Simulation summary

With DFT (PBEsol), we obtain for AlLi₃ [I4/mmm] a volume of 17 Å3/atom.
Calculations on HfNb2N3 [P-3m1] with PET-OMat-S (machine-learned potential) yield a volume of 11 Å3/atom.
Calculations on hafnium titanate [P-42₁m] (+1% uniaxial strain along [100]) with rev-vdW-DF2 yield a volume of 11 Å3/atom.
With PET-MAD-S 1.6 (machine-learned potential), we obtain for CuLa₄LiO₈ [Cmmm] (+2.4% uniaxial strain along [100]) a volume of 13 Å3/atom. Measurements on unstrained CuLa4LiO8 (Cmmm) find a volume of 12.96 Å³/atom (diffraction).
Calculations on Co4HfZrSi4 [C2/m] (-1.6% biaxial strain in the (001) plane) with DFT (PBEsol) yield a volume of 13 Å3/atom.
With optB88-vdW, we obtain for ReWS₂Se₂ [P-6m2] (+1.5% biaxial strain in the (0001) plane) a volume of 20 Å3/atom.
Calculations on Zr₄S₅Se₃ [Pm] with optB88-vdW yield a volume of 24 Å3/atom.
With DFT-LDA, we obtain for SiGe [P6₃/mmc] a volume of 17 Å3/atom.
With bond-order (force field), we obtain for Cd₄Se₃Te [P3m1] (-1.2% biaxial strain in the (0001) plane) a volume of 29 Å3/atom.
Calculations on Cu2BiSbS4 [P21/m] (-1.2% uniaxial strain along [010]) with DFT (PBE) yield a volume of 22 Å3/atom.
With DFT (PBE), we obtain for In₄AgNi₆Pd [Pmm2] (+0.75% biaxial strain in the (001) plane) a volume of 17 Å3/atom.
With PET-OMat-S (machine-learned potential), we obtain for FeB-type lanthanum monosilicide (at 3 GPa) a volume of 25 Å3/atom. Experimentally, LaSi (Pnma) at ambient pressure has a volume of 25.16 Å³/atom (diffraction).
Calculations on carborundum [P-6m2] (+1.2% biaxial strain in the (0001) plane) with DFT-LDA yield a volume of 14 Å3/atom. Measurements on unstrained SiC (R3m) find a volume of 10.33 Å³/atom (diffraction).
With DFT (PBE), we obtain for PtPdF₆ [R-3] a volume of 14 Å3/atom. When PtPdF6 (R-3) is measured, the volume is 13.11 Å³/atom (diffraction).
Calculations on CdHgS₂ [Cm] with Stillinger-Weber (force field) yield a volume of 25 Å3/atom.
Calculations on NiFe [Pm-3m] with PET-OMat-S (machine-learned potential) yield a volume of 11 Å3/atom. Measurements on NiFe (P4/mmm) find a volume of 11.49 Å³/atom (diffraction).
With SevenNet-0 (machine-learned potential), we obtain for V₄NbTa [F-43m] a volume of 15 Å3/atom.
Calculations on SnMgO₂ [P4mm] with PBE+D3(BJ) yield a volume of 17 Å3/atom.
Calculations on CsGaOSe [Pmm2] (at 2 GPa) with DFT (PBE) yield a volume of 25 Å3/atom.
With rSCAN, we obtain for ZnLa [Pm-3m] a volume of 26 Å3/atom. Measurements on it find a volume of 26.37 Å³/atom (diffraction).
Calculations on lutetium orthoniobate [P-4m2] with r2SCAN meta-GGA yield a volume of 11 Å3/atom.
With vdW-DF, we obtain for ZrWSe3Te [P3m1] a volume of 27 Å3/atom.
Calculations on AlCuLi₆ [P-6m2] with DFT (PBEsol) yield a volume of 16 Å3/atom.
Calculations on KCsO [F-43m] (-0.8% biaxial strain in the (111) plane) with MACE-MPA-0 (machine-learned potential) yield a volume of 29 Å3/atom.
With DFT (PBEsol), we obtain for Nb₂Ti₂CN₃ [Pmmm] (+2% biaxial strain in the (100) plane) a volume of 10 Å3/atom.
With MACE-MPA-0 (machine-learned potential), we obtain for TiZrSi₂ [Cmmm] a volume of 16 Å3/atom.
Calculations on Ti₂CaBaO₆ [I-42m] with PET-MAD-S 1.6 (machine-learned potential) yield a volume of 12 Å3/atom.
Calculations on SnCuAg₂ [P2₁/m] with DFT (PBE) yield a volume of 18 Å3/atom.
Calculations on hexagonal barium metatitanate (+2% uniaxial strain along [1-100]) with PET-MAD-S 1.6 (machine-learned potential) yield a volume of 13 Å3/atom. As measured, unstrained BaTiO3 (P63/mmc) has a volume of 13.21 Å³/atom (296 K, diffraction).
With DFT-LDA, we obtain for Bi₃SbTe₆ [R3m] (-1% biaxial strain in the (0001) plane) a volume of 32 Å3/atom.
With MS2, we obtain for HgCdSSe [Pmm2] (+1.2% biaxial strain in the (001) plane) a volume of 27 Å3/atom.
With MACE-MPA-0 (machine-learned potential), we obtain for IrPt₃Si₄ [Pm] (+3% biaxial strain in the (001) plane) a volume of 15 Å3/atom.